When ordered Nb0.5Ta0.5S0.25Se1.75 (P3m1, no. 156) is calculated with rev-vdW-DF2, the density of electronic states g(E) within roughly 0.4 eV on either side of the Fermi level is 0.509 states/eV per atom. When MnB (I41/amd) is calculated with DFT (PBEsol), the K0 is 266 GPa. We ran DFT (PBEsol) on OTi2Zr2 (P4/mmm, no. 123) and found that its E_form is -1.17 eV per atom. We ran r2SCAN meta-GGA on lanthanum stannate pyrochlore and found that its average volume per atom is 14.0 A^3/atom. When Be3Hg3SeTe5 (P3m1, no. 156) is calculated with DFT (PBEsol) (remark: without LO-TO splitting), the top zone-centre optical mode is 506 cm-1. When B2 RhAl (Pm-3m) (+2% biaxial strain in the (110) plane) is calculated with HSE06 hybrid DFT, the density of electronic states g(E) within roughly 0.2 eV on either side of the Fermi level is 0.188 states/eV per atom and the average band velocity magnitude at EF is 7.716 10⁵ m/s. When BaSrZrTaO6 (P4/nmm) is calculated with HSE06 hybrid DFT, the average volume per atom is 13.9 A^3/atom. When ordered Ga0.875Al0.125P0.5Sb0.5 (R3m, no. 160) is calculated with r2SCAN meta-GGA, the average volume per atom is 24.5 A^3/atom. We ran rev-vdW-DF2 on B4Ga3N4P3 (R3m, no. 160) and found that its density of electronic states g(E) within roughly 0.4 eV on either side of the Fermi level is 0.096 states/eV per atom. When Ge2NZr6 (P-31m, no. 162) (-1% biaxial strain in the (11-20) plane) is calculated with PET-MAD-S 1.6 (machine-learned potential), the average volume per atom is 20.4 A^3/atom. We ran r2SCAN+rVV10 on ordered CuS0.5Te0.5 (I-42d, no. 122) and found that its E_form is -0.19 eV per atom. We ran HSE06 hybrid DFT on Co6RhRu3 (P3m1, no. 156) (+1.5% uniaxial strain along [1-100]) and found that its calculated bandgap energy is 0.00 eV. When L12 Ni3Ti (Pm-3m, no. 221) is calculated with TPSS (remark: doubtful: it includes the strain energy of another functional's geometry), the E − E(P63/mmc) is 17.45 meV/atom. When niobium monosulfide (P-6m2, no. 187) (+1% biaxial strain in the (10-10) plane) is calculated with BEEF-vdW, the average volume per atom is 15.9 A^3/atom. Experimentally, unstrained NbS (P-6m2) has a volume of 15.55 Å³/atom (diffraction). We ran r2SCAN meta-GGA on AlFeOsTi (F-43m, no. 216) (+1.2% biaxial strain in the (001) plane) and found that its density of electronic states g(E) within roughly 0.2 eV on either side of the Fermi level is 0.664 states/eV per atom, its average band velocity magnitude at EF is 2.522 10⁵ m/s, its spin polarization around the Fermi energy is -87.14 %, its maximum local spin moment is 1.481 μ_B, its mL (most magnetic element) is 0.091 μ_B and its total energy per atom referenced to zero strain is 3.485 meV/atom. When Pb4SSe4Sr (Immm, no. 71) (-3% biaxial strain in the (100) plane, other dimensions held) is calculated with r2SCAN meta-GGA, the average electron effective mass is 0.26 m₀. We ran r2SCAN meta-GGA on SSeZr (P63mc, no. 186) (on the lattice of SnSSe) and found that its harmonic mean of the directional hole effective masses is 0.386 m₀. When MgSe4Te2Zn5 (P31m, no. 157) is calculated with SevenNet-l3i5 (machine-learned potential), the K0 is 50 GPa. We ran ωB97X on BeCdHgSe3 (P3m1) (-1% biaxial strain in the (0001) plane) and found that its calculated bandgap energy is 5.61 eV. We ran HSE06+D3 on CH4N2S (P21/c) and found that its calculated minimum direct band gap is 5.650 eV. We ran r2SCAN meta-GGA on PbCdSn2Te4 (P2/m) and found that its K0 is 45 GPa. We ran mBEEF on Co2Pd2Fe (I4mm) (remark: doubtful: it relaxed to a cell whose proportions differ from the given one's by over 8%) and found that its density of electronic states g(E) within roughly 0.2 eV on either side of the Fermi level is 0.721 states/eV per atom, its spin polarization around the Fermi energy is -64.54 % and its maximum local spin moment is 3.127 μ_B. When BiS2Sc5Se3Si (Cm, no. 8) is calculated with TM, the density of electronic states g(E) within roughly 0.4 eV on either side of the Fermi level is 0.352 states/eV per atom. When P8O9 (R-3m) is calculated with rev-vdW-DF2, the calculated bandgap energy is 0.00 eV.